## Sn$_3$SiGe$_4$ (Pmm2), at 3 GPa
DFT (r2SCAN) results
longest distance from Si to its first shell of neighbours: 2.558 Å
change in volume: -4.486 %

## TaRu$_2$ (I4/mmm)
hybrid DFT (HSE06) results
density of states within about 0.2 eV of the Fermi level: 0.482 states/eV per atom
mean Fermi velocity: 5.669 10⁵ m/s

## defect chalcopyrite cadmium thiogallate
DFT (PBEsol) results
remark: without LO-TO splitting
top optical phonon: 359 cm⁻¹
expt.: highest zone-centre phonon = 367 cm⁻¹ (infrared reflectivity)

## TaV3Si2C2 (P3m1)
DFT (PBEsol) results
resistivity at 300 K: 28.3 μΩ cm

## Sr$_2$Cu$_3$AgTe$_4$ (C222)
PET-OMat-S (machine-learned potential) results
energy of formation: -0.62 eV per atom

## magnesium orthostannate (Cmc2$_1$), at 5 GPa
rigid-ion Morse (force field) results
volume: 10.4 Å³ per atom

## PdNiGe$_2$Si$_2$ (R-3m)
HISS results
density of states within about 0.2 eV of the Fermi level: 0.261 states/eV per atom

## Ni$_2$CuAl (P4/mmm)
SevenNet-l3i5 (machine-learned potential) results
volume: 11.5 Å³ per atom

## RuZn$_2$Ga (P6$_3$/mmc)
PET-OMat-S (machine-learned potential) results
lowest optical phonon at the zone centre (negative if imaginary): 59.30 cm⁻¹

## Al$_6$PAs$_5$ (P-4m2), at 2 GPa
evGW0@r²SCAN results
computed band gap: 1.98 eV

## LiAgS (F-43m)
rSCAN results
computed band gap: 0.90 eV

## Pb5SeTe4 (R3m)
DFT (PBEsol) results
remark: doubtful: the gap is so narrow that the bands may be inverted
hole mass (harmonic mean over directions): 0.463 m_e

## LaYNi$_4$In$_2$ (P-6m2)
hybrid DFT (HSE06) results
lowest optical phonon at the zone centre (negative if imaginary): 64.69 cm⁻¹

## HfTi5C3N3 (P4mm)
PET-MAD-S 1.6 (machine-learned potential) results
bulk modulus: 250 GPa

## Li$_2$Pd$_3$O$_4$ (Immm)
MS1 results
volume: 11.2 Å³ per atom

## In$_3$GaAl$_2$N$_6$ (P3m1), -1.2% biaxial strain in the (0001) plane
hybrid DFT (HSE06) results
lowest optical phonon at the zone centre (negative if imaginary): 55.60 cm⁻¹